{"compound": "super-tetragonal BiFeO3", "method": "r²SCAN+U", "highest magnetic moment on any atom [μ_B]": 3.73, "magnetization [T]": 0.00, "energetic preference for ferromagnetism over the lowest-lying alternative ordering [meV per magnetic atom]": -139, "expt.": "BiFeO3 (R3c): saturation magnetisation 0.01488 T (film, 298 K, weak ferromagnetism, maximum field 2387 kA/m); BiFeO3 (R3c): ordered moment 3.9 μB (for Fe, give or take 0.2, including the spin that spreads onto neighbouring oxygen, at 5 K, by inelastic neutron scattering, on a single crystal)"}
{"compound": "Pd4GeSb(012) surface", "space_group": "#62", "method": "r²SCAN", "surface energy [J/m2]": 1.04}
{"compound": "calcium copper oxide (CaCu2O4)", "space_group": "#88", "method": "r²SCAN+U", "density ρ [g/cm3]": 5.02, "energy relative to competing phases [meV atom⁻¹]": -44}
{"compound": "thulium platinum germanide (Tm4PtGe3)", "space_group": "#25", "system": "(111)-oriented surface", "method": "r²SCAN", "surface energy [J/m2]": 1.07}
{"compound": "Pb5Bi2Te8", "space_group": "P-3m1", "method": "r²SCAN+rVV10", "shear modulus G [GPa]": 23, "Young's modulus (Y) [GPa]": 57}
{"compound": "intermetallic Ag8GaAl2(31-1) surface", "space_group": "#12", "method": "r²SCAN", "workfunction [eV]": 4.35}
{"compound": "calcium aluminum molybdenum oxide (Ca7AlMo8O32)", "space_group": "#1", "method": "r²SCAN", "enthalpy of formation [eV per atom]": -2.67}
{"compound": "tungsten silicide (W3Si4)", "space_group": "#139", "system": "(112)-oriented surface", "method": "r²SCAN", "surface energy [J/m2]": 2.62}
{"compound": "BaZn(CN2)2", "space_group": "#61", "method": "r²SCAN+rVV10", "shear modulus G [GPa]": 21, "Young's modulus (Y) [GPa]": 56}
{"compound": "zirconium aluminum germanide (Zr4AlGe7)", "space_group": "#119", "system": "(001)-oriented surface", "method": "RPBE", "remark": "on the first side of (001), O next to Zr, H to Ge", "RPBE dissociative adsorption energy of H2O (adjacent fragments) [eV]": 0.27}
{"compound": "layered LiNbO2", "method": "r²SCAN", "remark": "no self-trapped carrier was found", "self-trapping energy EST for electrons [eV]": 0.00}
{"compound": "orthorhombic LaRhO3(011) surface", "method": "r²SCAN", "surface energy [J/m2]": 1.67}
{"compound": "intermetallic Y11Mg9Co4", "space_group": "#65", "method": "r²SCAN", "remark": "the magnetic order is undecided", "highest magnetic moment on any atom [μ_B]": 1.51, "magnetization [T]": 0.04, "magnitude of the spin polarization at the Fermi level [%]": 6, "energetic preference for ferromagnetism over the lowest-lying alternative ordering [meV per magnetic atom]": 0.0}
{"compound": "barium tin oxide (BaSnO3)", "space_group": "#148", "method": "HSE06", "magnetization M [Bohr magnetons per atom]": 0.00}
{"compound": "LaNi2B2", "space_group": "I4/mmm", "method": "r²SCAN", "magnetization M [Bohr magnetons per atom]": 0.00}
{"compound": "intermetallic HoPdSn(201) surface", "space_group": "#62", "method": "r²SCAN", "surface energy [J/m2]": 1.24}
{"compound": "chalcopyrite MgSnAs2", "space_group": "#122", "method": "G0W0 with the Wannier-Mott model (from r²SCAN)", "energy of the lowest-lying direct excitonic state at the G₀W₀+BSE level [eV]": 1.48}
{"compound": "Y2CSe(10-14) surface", "space_group": "#166", "method": "r²SCAN+rVV10", "valence band maximum below the vacuum level [eV]": 3.80}
{"compound": "zirconium aluminum nitride (Zr4AlN2)", "space_group": "#194", "method": "r²SCAN", "remark": "the magnetic order is undecided", "highest magnetic moment on any atom [μ_B]": 0.11, "magnetization [T]": 0.06, "magnitude of the spin polarization at the Fermi level [%]": 2, "energetic preference for ferromagnetism over the lowest-lying alternative ordering [meV per magnetic atom]": 3}
{"compound": "intermetallic Cu5Al6", "space_group": "#71", "method": "RPBE", "DFT (RPBE) adsorption energy for N* [eV]": -0.11}
{"compound": "Pd3Cu", "space_group": "I4/mmm", "system": "neutral Pd vacancy", "method": "r²SCAN", "net magnetic moment of the vacancy supercell relative to the pristine supercell [μ_B]": -1.92}
{"compound": "α-MoGe2(001) surface", "method": "r²SCAN", "r2SCAN-calculated adsorption energy E_ads for CO [eV]": -1.49}
{"compound": "calcium bismuth iron sulfide (Ca2BiFeS5)", "space_group": "#62", "method": "r²SCAN+rVV10", "enthalpy of formation [eV per atom]": -1.26}
{"compound": "intermetallic InSn3Bi", "space_group": "#11", "method": "r²SCAN+rVV10", "surface energy γ of the lowest-energy face in its most stable termination [J/m2]": 0.42, "work function Φ for the most stable facet and termination [eV]": 4.16}